Benchmark for NiSO4 (Cmcm)

Volume. Calculations give 10.82 Å³/atom with PBE0, 10.84 Å³/atom with HSE06, 10.65 Å³/atom with MS2, 11.12 Å³/atom with PBE, 10.5 Å³/atom with r2SCAN+D4, 10.59 Å³/atom with r2SCANh, 10.44 Å³/atom with r2SCAN+rVV10, 11.16 Å³/atom with B3LYP, 10.66 Å³/atom with rev-vdW-DF2, 10.51 Å³/atom with vdW-DF-cx, 10.42 Å³/atom with HSEsol, 10.5 Å³/atom with PBEsol, 10.63 Å³/atom with r2SCAN and 9.99 Å³/atom with LDA. In the lab it is 10.68 Å³/atom (diffraction).

Néel temperature. Calculations give 26 K with r2SCAN+U fit to orders, Monte Carlo and 26 K with r2SCAN+U. Measurements give 37 K (CrVO4 type) and 37.21 K (magnetic susceptibility).

Density. Calculations give 3.85 g/cm³ with PBE, 4.03 g/cm³ with r2SCAN, 4.1 g/cm³ with r2SCAN+rVV10, 4.086 g/cm³ with PBEsol, 3.95 g/cm³ with HSE06, 4 g/cm³ with r2SCAN+U and 4.07 g/cm³ with r2SCAN+U+rVV10. Experiment gives 4.01 g/cm³ (orthorhombic, 298 K).